First-principles data

[HISS] CsScS2 [No. 160], (11-20) face, 9.6 Å thick layer: theoretical bandgap energy = 3.32 eV
[vdW-DF2] Ti3Ta2NbGeSi2 [Amm2]: mean atomic volume = 16.9 Å^3/atom
[DFT (PBEsol)] δ-Pd2Al3 [No. 164], calcium replacing palladium, 1 out of 18: electronic density of states near the Fermi level (within about 0.4 eV) = 0.255 states/eV per atom
[DFT (r2SCAN)] Mn2FeSn [No. 216]: net magnetic moment μ = 2.32 μB per atom; vs lab value: Mn2FeSn (alloy, P63/mmc): saturation moment per atom 1.045 μB (5 K, neutron powder diffraction)
[DFT (PBEsol)] ScAg4 [No. 87], lead replacing silver, x_Pb = 4.17%: electronic density of states near the Fermi level (within about 0.4 eV) = 0.303 states/eV per atom
[DFT (r2SCAN)] MgLa2SiO6 [No. 87], lithium replacing magnesium, 1 out of 4 (remark: doubtful: the moment doesn't fit the electron count, so bands are partly filled on this k-mesh): total magnetization of the cell = 0.507 μ_B, highest spin magnetic moment among all atomic sites = 0.033 μ_B
[MACE-MPA-0 (machine-learned potential)] TaNbMnRu3 [No. 139]: G_H = 69.71 GPa, modulus of elasticity (Hill average) = 188.5 GPa, highest phonon frequency at q = 0 for the cell used in the calculation = 244.8 cm⁻¹, mixing energy relative to Ta2MnRu3 and Nb2MnRu3 in the P4/mmm structure = 2.456 meV atom⁻¹, Poisson's ratio (Voigt–Reuss–Hill average) = 0.352, polycrystalline longitudinal sound velocity = 5.178 km/s
[DFT (r2SCAN)] FeCo2PtNi4 [No. 47], neutral nickel vacancy (next to 4 Co, 4 Fe and 4 Ni), 32 atoms per supercell: average outward relaxation of the first-neighbor shell around the defect = -0.023 Å, largest displacement magnitude among host-lattice atoms = 0.035 Å
[DFT (r2SCAN)] YbAu2 [No. 139]: cell parameter a = 3.714 Å, c = 9.062 Å; vs lab value: a = 3.627, c = 8.889 Å (CaC2 type)
[DFT (r2SCAN)] Pb5SnSeS5 [No. 6] (remark: doubtful): direction-averaged hole mass m_h (harmonic mean) = 0.125 m0
[rev-vdW-DF2] ordered In0.5Ga0.5S0.5Se0.5 [No. 8]: enthalpy of formation = -0.55 eV/atom
[DFT (r2SCAN)] Zr4AlAs [No. 124], (101) face, 4.2 Å thick layer: electronic density of states near the Fermi level (within about 0.2 eV) = 1.174 states/eV per atom
[HSE12s] MnAu3, (100) thin film, thickness ≈ 8 Å: near-E_F spin polarization = -27.24 %, highest spin magnetic moment among all atomic sites = 4.721 μ_B
[r2SCAN+rVV10] orthorhombic perovskite NaCoF3, (001) face, 10.7 Å thick layer (remark: not the ground state): highest spin magnetic moment among all atomic sites = 2.711 μ_B
[r2SCAN+D3(BJ)] Hf3S4Te2 [C2/m], sheet, 2 layers: average nearest-neighbor distance ⟨d_NN⟩ = 2.595 Å, thickness excluding van der Waals radii = 10.41 Å, average spacing between neighboring layers = 6.585 Å
[optB88-vdW] okayamalite (Ca2B2SiO7), (100) face, 3.5 Å thick layer (remark: doubtful: it includes the strain energy of another functional's geometry): surface formation energy = 1.17 J m⁻²